## MgMoN2 in P6_3/mmc, -4.5% biaxial strain in the (10-10) plane, other dimensions held
HSE06 hybrid DFT results
calculated VBM–CBM gap: 1.33 eV

## Hf2Mn3Ir in R-3m, -1% biaxial strain in the (11-20) plane
r2SCAN meta-GGA results
remark: not the ground state
lattice parameter a: 5.111 Å
c: 12.51 Å
density: 12.48 g/cm^3
nearest-neighbor distance averaged over all atoms: 2.696 Å
shortest bond length from Mn to its first coordination sphere: 2.550 Å
longest Mn bond length in the first coordination shell: 3.019 Å

## Ta4Mo in R-3m, +1.5% uniaxial strain along [11-20]
EAM (force field) results
remark: without LO-TO splitting
ω_max(Γ): 186 cm⁻¹

## L12 TiIr3 in Pm-3m, at 20 GPa
r2SCAN meta-GGA results
remark: without LO-TO splitting
ω_max(Γ): 246 cm⁻¹

## cubic GeSe
rVV10 results
remark: doubtful
average volume per atom: 23.6 A^3/atom
expt.: GeSe (Pnma): volume = 22.57 Å³/atom (diffraction)

## Na2CdCl4 in Cmmm
r2SCAN meta-GGA results
density: 2.848 g/cm^3
nearest-neighbor distance averaged over all atoms: 2.687 Å
lattice parameter a: 7.972 Å
lattice parameter b: 11.24 Å
c: 3.908 Å
⟨d⟩ from the Cd site to its 6 NNs: 2.651 Å

## Ga4Al2N3As3 in P-4m2
DFT (PBEsol) results
bulk modulus: 108 GPa

## Cs2H2FCl3 in Fmm2, -2.4% uniaxial strain along [100]
r2SCAN meta-GGA results
average volume per atom: 27.8 A^3/atom

## ordered NaSn0.5Ge0.5Te2 in Fmm2
HSE06 hybrid DFT results
calculated VBM–CBM gap: 0.90 eV

## VAg in Pmma
optB88-vdW results
remark: doubtful: it includes the strain energy of another functional's geometry
enthalpy of formation: 0.41 eV/atom

## CaAlLaGa in F-43m
r2SCAN meta-GGA results
density: 4.354 g/cm^3
nearest-neighbor distance averaged over all atoms: 3.244 Å
lattice parameter a: 7.492 Å
⟨d⟩ from the Al site to its 8 NNs: 3.244 Å

## CsRbHOCl in P1, +1.5% biaxial strain in the (001) plane, other dimensions held
DFT (PBEsol) results
min. optical phonon freq. at Γ (imag. as negative): 33.97 cm⁻¹

## PbGe5Si2 in Pmm2
GFN1-xTB (tight binding) results
remark: without LO-TO splitting
ω_max(Γ): 315 cm⁻¹

## AgCu5Sn2 in Amm2
r2SCAN meta-GGA results
enthalpy of formation: 0.07 eV/atom

## NbZrTa2Si2 in Fmm2
HSE06 hybrid DFT results
mean density of states in a window of roughly ±0.2 eV centred on EF: 0.486 states/eV per atom

## ordered InTe0.5Se0.5 in P4mm
DFT (PBEsol) results
lattice parameter a: 4.207 Å
c: 6.154 Å
density: 6.649 g/cm^3
nearest-neighbor distance averaged over all atoms: 2.882 Å

## Cs4TlI4Cl in I4, -0.8% uniaxial strain along [100]
DD-RSH-CAM results
calculated min. direct gap: 6.142 eV

## NaBeSb in P4/nmm, on the lattice of NaBeAs
DFT (PBEsol) results
calculated min. direct gap: 0.810 eV

## NbIO4F2 in P1
r2SCAN+D3(BJ) results
average volume per atom: 14.7 A^3/atom

## ReRh2 in Immm
HISS results
min. optical phonon freq. at Γ (imag. as negative): 132.5 cm⁻¹

## SrNiLiGa in R3m
r2SCAN meta-GGA results
lattice parameter a: 4.269 Å
c: 15.86 Å
density: 4.439 g/cm^3
nearest-neighbor distance averaged over all atoms: 2.615 Å

## CoPdAs in F-43m, on the lattice of RuPdAs
r2SCAN+rVV10 results
remark: doubtful: the cells may be in different spin or electronic states, so their differences needn't come from the stated change
mean density of states in a window of roughly ±0.2 eV centred on EF: 0.669 states/eV per atom
mean Fermi speed: 5.379 10⁵ m/s

## P2S3 in R-3m
HSE06+D3 results
density: 2.967 g/cm^3
nearest-neighbor distance averaged over all atoms: 2.379 Å
lattice parameter a: 3.399 Å
c: 26.53 Å
⟨d⟩ from the P site to its 6 NNs: 2.428 Å

## YScCu2 in Fm-3m
HSE06 hybrid DFT results
calculated VBM–CBM gap: 0.00 eV

## Au5In in P-62m
MS-B86bl results
enthalpy of formation: -0.10 eV/atom

## IrAsTe in P213
DFT (PBEsol) results
calculated min. direct gap: 1.308 eV

## PtAg2Cu in Cmmm, on the lattice of PtPd2Cu
DFT (PBEsol) results
mean density of states in a window of roughly ±0.2 eV centred on EF: 0.340 states/eV per atom
mean Fermi speed: 7.812 10⁵ m/s
intraband plasma frequency ωp (isotropic average): 6.832 eV
directionally averaged resistivity–mean free path product: 9.557 10⁻¹⁶ Ω m²

## BaCdOTe in P6_3mc
DD-RSH-CAM results
calculated min. direct gap: 2.869 eV

## TaNiGa in I4mm
DFT (PBEsol) results
bulk modulus: 196 GPa

## BaO3 in Aea2, at 10 GPa
MACE-MPA-0 (machine-learned potential) results
remark: doubtful: it relaxed to a cell whose proportions differ from the given one's by over 8%; without LO-TO splitting
ω_max(Γ): 882 cm⁻¹

## Sb3GaN2As2 in Cmm2, on the lattice of In3GaN2As2
HSE06 hybrid DFT results
mean density of states in a window of roughly ±0.2 eV centred on EF: 0.234 states/eV per atom

## Ba2HFI2 in P-4m2, -0.8% uniaxial strain along [110]
DD-r2SCANH results
calculated VBM–CBM gap: 5.59 eV